[r²SCAN+rVV10] HgZn₃Si₂₁P₃ [P3̄m1]: density = 3.16 g/cm³, energy above competing phases = 35 meV/atom, cohesive energy = 4.25 eV/atom
[r²SCAN+U] Na₂Mn₂Si₂O₇ [P2₁/c]: largest atomic moment = 4.10 μB, magnetisation = 0.00 T, lead of parallel spins over the best other order = -17 meV per magnetic atom
[DFT (r2SCAN)] B-Ta₂O₅ [C2/c] (remark: no self-trapped carrier was found): electron self-trapping energy = 0.00 eV, self-trapping energy of an electron on a metal or metalloid = 0.00 eV
[hybrid DFT (HSE06)] Ta₁₂MoO₃₃ [C2]: calculated least direct gap = 4.12 eV, calculated band gap with spin-orbit coupling = 3.72 eV
[DFT (r2SCAN)] Ca₄Cu₃Ga [Pm]: bulk modulus = 28 GPa
[RPBE] PdPbBi(1 1 0) slab [F4̄3m]: adsorption energy of COOH by RPBE = 0.00 eV, adsorption energy of HCOO by RPBE = -0.36 eV, adsorption energy of COOH less that of HCOO by RPBE = 0.37 eV
[r²SCANh] Heusler Ru₂TaGa: calculated least direct gap = 0.69 eV, density = 13.03 g/cm³, energy above competing phases = -199 meV/atom
[hybrid DFT (HSE06)] AlV4S8 [R3m]: calculated band gap = 1.05 eV
[DFT (r2SCAN)] Ba₄MnIr₄Cu [P2/m]: density = 7.20 g/cm³, energy above competing phases = 86 meV/atom, cohesive energy = 4.59 eV/atom, states at Fermi level = 0.58 per eV per atom
[r²SCAN+rVV10] CsThIr3Si3 [P4/nmm], (001) surface: surface energy = 0.11 J/m²
[r²SCAN+rVV10] TlPo₂ [Pnnm]: density = 8.96 g/cm³, energy above competing phases = 143 meV/atom, cohesive energy = 2.42 eV/atom, states at Fermi level = 0.37 per eV per atom
[DFT (r2SCAN)] Fe₆CoGe [P4/mmm]: shear modulus = 71 GPa, Young's modulus = 187 GPa
[r²SCAN+rVV10] Rb₃TaSe₄ [Pmn2₁]: mean surface energy of the equilibrium shape = 0.25 J/m²
[hybrid DFT (HSE06)] Zn₂VN₃ [Cmc2₁]: calculated band gap = 2.35 eV [measured: Zn2VN3 (alloy, P63mc): band gap = 2.15 eV (film, optical transmittance edge)]
[DFT (r2SCAN)] ScCu₄P₂ [P4₂/mnm]: density = 6.47 g/cm³, energy above competing phases = 6 meV/atom, cohesive energy = 4.31 eV/atom, states at Fermi level = 0.24 per eV per atom
[DFT (r2SCAN)] Ca₄Ga₆O₁₂(O₂) [R3m], (112̄0) surface plane: surface energy = 1.06 J/m²